{"formula": "TiFeIrIn", "sg": "F-43m", "xc": "hybrid DFT (HSE06)", "volume [Å³ per atom]": 14.7}
{"formula": "ordered Zr0.5Hf0.5Se2", "sg": "P2/m", "xc": "r²SCAN+rVV10", "volume [Å³ per atom]": 25.4}
{"formula": "RbBeAs", "sg": "P-6m2", "xc": "DFT (PBEsol)", "volume [Å³ per atom]": 23.9}
{"formula": "Zr2InN", "sg": "R-3m", "xc": "hybrid DFT (HSE06)", "volume [Å³ per atom]": 17.3}
{"formula": "CaV2O6", "sg": "C2/m", "xc": "PET-OMAD-S (machine-learned potential)", "volume [Å³ per atom]": 14.4}
{"formula": "Cd2SnSiAsSb3", "sg": "P1", "xc": "HISS", "volume [Å³ per atom]": 30.3}
{"formula": "pyrochlore Sc2Si2O7", "case": "at 8 GPa", "xc": "DFT (PBEsol)", "volume [Å³ per atom]": 8.8, "expt.": "Sc2Si2O7 (C2/m) at ambient pressure: volume 11.47 Å³/atom (diffraction)"}
{"formula": "CrSi2", "sg": "I4/mmm", "xc": "DFT (PBEsol)", "volume [Å³ per atom]": 11.6, "expt.": "CrSi2 (P6422): volume 12.02 Å³/atom (diffraction)"}
{"formula": "Sc2CuAgSn2S6", "sg": "Cm", "case": "-1% uniaxial strain along [100]", "xc": "DFT (r2SCAN)", "volume [Å³ per atom]": 21.5}
{"formula": "CuNiCrS4", "sg": "I222", "xc": "r²SCAN+rVV10", "volume [Å³ per atom]": 18.7}
{"formula": "ordered Cd0.75Hg0.25S0.5Se0.5", "sg": "Pmm2", "xc": "PET-OMAD-S (machine-learned potential)", "volume [Å³ per atom]": 26.5}
{"formula": "In3PAsSb", "sg": "P3m1", "xc": "PET-MAD-S 1.6 (machine-learned potential)", "volume [Å³ per atom]": 29.5}
{"formula": "ordered HfS0.5SeTe0.5", "sg": "P3m1", "xc": "r²SCAN+rVV10", "volume [Å³ per atom]": 25.8}
{"formula": "AgPt2Ga", "sg": "I4/mmm", "xc": "DFT (PBEsol)", "volume [Å³ per atom]": 15.1}
{"formula": "RbAgAlF6", "sg": "C2", "xc": "SOGGA", "volume [Å³ per atom]": 16.9}
{"formula": "ZrRuFeSn", "sg": "F-43m", "case": "+0.8% uniaxial strain along [110]", "xc": "DFT (PBEsol)", "volume [Å³ per atom]": 15.6}
{"formula": "ZrS2Br2", "sg": "C2/m", "xc": "BEEF-vdW", "volume [Å³ per atom]": 28.9}
{"formula": "Bi2O2Se", "sg": "I4/mmm", "case": "at 5 GPa", "xc": "OFR2", "volume [Å³ per atom]": 17.4, "expt.": "Bi2O2Se (I4/mmm) at ambient pressure: volume 18.49 Å³/atom (diffraction)"}
{"formula": "half-Heusler TiCoAs", "case": "at 12 GPa", "xc": "DFT (r2SCAN)", "volume [Å³ per atom]": 13.6}
{"formula": "Mg6In2N", "sg": "Fm-3m", "xc": "PET-OMat-S (machine-learned potential)", "volume [Å³ per atom]": 19.7}
{"formula": "NbNi", "sg": "P4/mmm", "xc": "SOGGA11", "volume [Å³ per atom]": 14.6}
{"formula": "ordered In0.75Ga0.25P0.25As0.75", "sg": "R3m", "xc": "hybrid DFT (HSE06)", "volume [Å³ per atom]": 26.4}
{"formula": "CuAl2-type FeGe2", "case": "-0.8% uniaxial strain along [001]", "xc": "DFT (r2SCAN)", "volume [Å³ per atom]": 14.3}
{"formula": "TiCoIrSn", "sg": "I-4m2", "xc": "DFT (r2SCAN)", "volume [Å³ per atom]": 14.8}